L12 ScPt₃ (Pm3̄m, cubic) was studied in revTPSS, where its energy of formation equals -1.04 eV per atom. Measurements on ScPt3 (Pm-3m) find a formation enthalpy of -380 kJ/mol. Within HSE06, V₃Si₂O₈ (P2₁/c, monoclinic) is found to have an energy of formation of -2.77 eV per atom. Within HSEsol, CuAu-ordered Ga₀.₅Al₀.₅As is found to have an energy of formation of -0.52 eV per atom. Within PBE0, Mg3BN3 (P63/mmc) is found to have an energy of formation of -0.91 eV per atom. CuNi₂O₄ (C2/m, monoclinic) was studied in r2SCANh, where its energy of formation equals -0.99 eV per atom. Within r2SCAN+rVV10, half-Heusler MgPdSb is found to have an energy of formation of -0.65 eV per atom. hexagonal Na₃P (P6₃/mmc, hexagonal) was studied in r2SCAN+rVV10, where its energy of formation equals -0.47 eV per atom. Experiment gives it a formation enthalpy of -32 kcal/mol, or -0.347 eV/atom (Na3As type). ordered BeCdGe₂As₀.₁₂₅P₃.₈₇₅ (P1, triclinic) was studied in r2SCANh, where its energy of formation equals -0.22 eV per atom.